Within r²SCAN, Zr2Tc2C3 (space group No. 12) is found to have a bulk modulus B of 231 GPa.
Within HSE06, GeSiS3 (space group No. 14) is found to have a calculated bandgap energy of 2.89 eV.
Mg18GeSe6S13 (space group No. 146) was studied in r2SCAN+rVV10, where its bulk modulus B equals 76 GPa.
Within r2SCAN+rVV10, Ra2InSb2F (space group No. 132) is found to have a net magnetization of 0.00 μB/atom.
SrAl2O4 (space group P21) was studied in r2SCAN+rVV10, where its volume equals 13.5 Å³/atom. Experiment gives it a volume of 13.71 Å³/atom (diffraction).
Within r²SCAN, ScHf5Pd16Si7(010) (space group No. 25) is found to have a surface formation energy of 1.84 J m⁻².
Within r²SCAN, CaCoAlO4(100) (space group No. 62) (spin polarisation off) is found to have a surface formation energy of 1.54 J m⁻².
WRe16OsAs42(11-1) (space group No. 8) was studied in r2SCAN+rVV10, where its surface formation energy equals 1.35 J m⁻².
Within r²SCAN, Pt8Zn6Te (space group No. 123) is found to have a bulk modulus B of 178 GPa.
K6CdAs2Se (space group No. 166) was studied in G0W0 with spin-orbit coupling, where its calculated bandgap energy equals 1.98 eV.
Within DD-RSH-CAM with spin-orbit coupling, Na2PtSe2 (space group No. 36) is found to have a calculated DD-RSH-CAM direct–fundamental gap difference Eg,dir − Eg of 0.54 eV.
Li2GdScNb20O32 (space group No. 1) was studied in r²SCAN, where its modulus of rigidity equals 49 GPa and its Young's modulus equals 126 GPa.